We ran r2SCAN on Li4Pb2S5O in Cm and found that its me* is 0.30 m_0.
We ran PET-OMAD-S (machine-learned potential) on Hf5Ru3 in P4/mmm and found that its elastic modulus C44 is 73.96 GPa, its polycrystalline Poisson's ratio ν (Hill average) is 0.282, its longitudinal wave speed cL in a polycrystal is 4.256 km/s, its aggregate shear-wave velocity VS is 2.343 km/s and its elastic-constant Debye temperature TD is 298.5 K.
When FeCoPt4Ni4 in P4mm is calculated with PBEsol, the magnetic moment is 0.87 μB per atom.
When BaCdZn2 in R3m is calculated with HSE06 (remark: without LO-TO splitting), the maximum zone-center phonon frequency (no LO-TO splitting) is 152 cm-1.
We ran rMS-RPBEl on CaLaMg in I4mm and found that its DOS near EF (about ±0.2 eV) is 1.177 states/eV per atom and its mean Fermi velocity ⟨vF⟩ is 2.468 10⁵ m/s.
When Zn3V2O8 in R-3m (-1% biaxial strain in the (0001) plane) is calculated with r2SCAN, the average volume per atom is 10.9 Å³ per atom.
When SrCaMgPAs in Cmc21 (+1.2% biaxial strain in the (100) plane) is calculated with PET-OMAD-S+D3(BJ) (machine-learned potential), the E_strain is 1.670 meV per atom and the direction-averaged in-plane stress σip (positive for tension) is 0.903 GPa.
We ran HSE06+D3 on bcc sulphur hexafluoride in Im-3m (at 8 GPa) and found that its computed direct band gap is 9.608 eV.
Measurements on unstrained LaGa2 (P6/mmm) find a volume of 23.71 Å³/atom (diffraction). When LaGa2 in P6/mmm (-2% uniaxial strain along [1-100]) is calculated with HISS, the average volume per atom is 23.5 Å³ per atom.
When Fe7Pt3PdNi3 in P4mm is calculated with r2SCAN, the E_form is -0.18 eV/atom.
When Hf2TiPd4P4 in Pm (-2.25% uniaxial strain along [001]) is calculated with PBEsol, the computed band gap Eg is 0.00 eV.
When NbRu4Co3 in Cmm2 (at 1.5 GPa) is calculated with PBEsol, the a is 5.294 Å, the b lattice parameter is 8.300 Å, the unit-cell edge length c is 4.575 Å, the density ρ is 11.14 g/cm³, the ⟨dNN⟩ is 2.526 Å and the average Nb-site bond length (12 nearest neighbors) is 2.634 Å.